{"formula": "Cl3 Cs2 I3 Ni2", "sg": "Cm", "case": "ISPIN = 1", "xc": "vdW-DF", "average volume per atom [Å³ per atom]": 34.5}
{"formula": "Ga1 N1", "observed": "volume = 11.52 Å³/atom (diffraction)", "xc": "PBE+D3(BJ)", "average volume per atom [Å³ per atom]": 11.7}